DFT results

[HSE06] Ti3Mo2Si2C7 (R3m, no. 160), -2.25% biaxial strain in the (0001) plane: calculated band gap = 0.0 eV
[TPSSh] wurtzite GaAs (P63mc, no. 186), -1.5% biaxial strain in the (11-20) plane: calculated band gap = 1.2 eV [observed: unstrained GaAs (F-43m): band gap 1.37 eV (surface-barrier photoresponse)]
[PBEsol+DMFT] VTaP2 (P-3m1, no. 164), on the lattice of VWP2: calculated band gap = 0.0 eV
[ωB97X] BaAs2Bi (C2/m, no. 12): calculated band gap = 4.4 eV
[HISS] ordered W0.5Mo0.5SiC2 (P3m1, no. 156), -1% uniaxial strain along [0001]: calculated band gap = 0.0 eV
[LDA] ZrReSe3Te (P3m1, no. 156), at 4 GPa: calculated band gap = 0.0 eV
[rVV10] ordered AuGaSe1.5S0.5 (Pm, no. 6): calculated band gap = 0.4 eV
[HISS+SOC] HfSSe (P3m1): calculated band gap = 1.0 eV
[HSE06] LiMoOsIn (F-43m): calculated band gap = 0.0 eV
[PBEsol] Ba2ZnTe2F2 (P-4m2), +3.38% shear strain between [001] and [100]: calculated band gap = 1.5 eV
[PBEsol] ZnSnO3 (R32, no. 155): calculated band gap = 1.1 eV [observed: ZnSnO3 (R-3): band gap 3.7 eV (powder, optical absorption)]
[r2SCAN] ordered GaP0.5As0.5 (Pmn21, no. 31): calculated band gap = 1.6 eV [observed: GaP0.5As0.5 (alloy, F-43m): band gap 2.05 eV]